Calculated properties

MACE-MPA-0+D3(BJ) (machine-learned potential) run on silver aluminium oxide (space group Pna21), substitutional Zn on the Al site (ZnAl), 1 in 8 finished: substitution energy E_sub = 5.21 eV
DFT-LDA run on HfO8SiSn2 (space group Immm), neutral Hf antisite on the Sn site (HfSn), 24-atom cell, from the pure elements (remark: doubtful: it includes the strain energy of another functional's geometry) finished: defect formation energy = -5.21 eV
DFT (PBEsol) run on CuBS2 (space group I-42d), Zn substituting for B, 1 in 10 finished: substitution energy E_sub = 0.05 eV
DFT-LDA run on K3NbO2SSe (space group Cm) (remark: doubtful: it includes the strain energy of another functional's geometry) finished: enthalpy of mixing ΔH_mix from the Fmm2 end members K3NbO2S2 and K3NbO2Se2 = 0.018 meV/atom
r2SCAN+SOC run on Ba4Ag2Ga (space group R-3m), neutral Ba vacancy (13-fold site), 28-atom cell finished: D(E) averaged from about 0.4 eV below to about 0.4 eV above EF = 0.809 states/eV per atom
r2SCAN meta-GGA run on AlMn6Sn5Zr (space group P-6m2), neutral Zr antisite on the Sn site (ZrSn) (site 1 of 4), 39-atom cell, from the pure elements (remark: doubtful: it includes the strain energy of another functional's geometry) finished: defect formation energy = -0.31 eV
HSE06 hybrid DFT run on Al3As4In2P (space group I-4m2), neutral missing Al atom (VAl) (next to 2 As and 2 P), 30-atom cell, from the pure elements (remark: doubtful: it includes the strain energy of another functional's geometry) finished: defect formation energy = 5.40 eV
rev-vdW-DF2 run on HgS3Zn2 (space group Cmc21) (remark: doubtful: it includes the strain energy of another functional's geometry) finished: ΔEf = -0.65 eV atom⁻¹
r2SCAN+SOC run on A15 V3Pd (space group Pm-3n), Ti substituting for Pd, 1 in 8 finished: substitution energy E_sub = 0.24 eV
PET-OMat-S (machine-learned potential) run on GeMnSc(001) (space group P4/nmm), 13.4 Å film finished: surface formation energy = 0.72 J/m^2
HSE06 hybrid DFT run on Co9Nb2W (space group P4/mmm) finished: D(E) averaged from about 0.4 eV below to about 0.4 eV above EF = 0.496 states/eV per atom
HSE06+D3(BJ) run on tin ditelluride (space group P42/nmc) finished: volume = 34.1 A^3/atom
PBEsol+DMFT run on C40 titanium disilicide(0001) (space group P6222), 4.4 Å film finished: largest local d moment surviving at long times in the paramagnet = 0.171 μ_B, instantaneous d-shell moment (maximum over sites) = 1.646 μ_B, quasiparticle mass enhancement = 1.113
r2SCAN meta-GGA run on NiPtSi3V (space group I212121) finished: ΔEf = -0.40 eV atom⁻¹
DFT (PBEsol) run on GeNbSc(001) (space group P4/nmm), 7.4 Å film finished: surface formation energy = 1.21 J/m^2
HSE12s run on BaGePtSr(11-20) (space group R3m), 11.0 Å film finished: work function Φ = 2.79 eV
vdW-DF2 run on RhIn5 (space group Pmma) finished: D(E) averaged from about 0.4 eV below to about 0.4 eV above EF = 0.385 states/eV per atom
DFT (PBEsol) run on AlCu2IrSc4 (space group R-3m) finished: D(E) averaged from about 0.2 eV below to about 0.2 eV above EF = 0.601 states/eV per atom, G_VRH = 47.40 GPa, Hill Young's modulus EH = 123.9 GPa, C11 = 177.7 GPa, C12 = 85.70 GPa, C13 = 58.83 GPa
DFT (PBEsol) run on AuPdPt4 (space group P4/mmm), neutral missing Au atom (VAu), 24-atom cell, from the pure elements finished: defect formation energy = 1.04 eV
r2SCAN meta-GGA run on Mg5P8 (space group C2/m) finished: unit cell dimension a = 6.420 Å, unit-cell edge length b = 11.11 Å, lattice parameter c = 7.022 Å
DFT (PBEsol) run on Br3LiPb (space group P21/m), substitutional Na on the Li site (NaLi), 1 in 6 (remark: doubtful: it relaxed to a cell whose proportions differ from the given one's by over 8%) finished: substitution energy E_sub = 0.14 eV
HSE03 run on zirconium(IV) selenide (space group P-6m2), 2D form, 2 layers finished: ionization potential = 5.95 eV; vs expt.: ZrSe2 (P-3m1): ionisation energy = 6.12 eV (single crystal, (001) face, photoemission)
rMS-RPBEl run on CaGaRhSr(11-20) (space group R3m), 10.6 Å film finished: D(E) averaged from about 0.2 eV below to about 0.2 eV above EF = 0.679 states/eV per atom
DFT (PBEsol) run on Ca2InZn2 (space group P4/mbm), substitutional Pb on the In site (PbIn), 1 in 6 finished: D(E) averaged from about 0.4 eV below to about 0.4 eV above EF = 0.582 states/eV per atom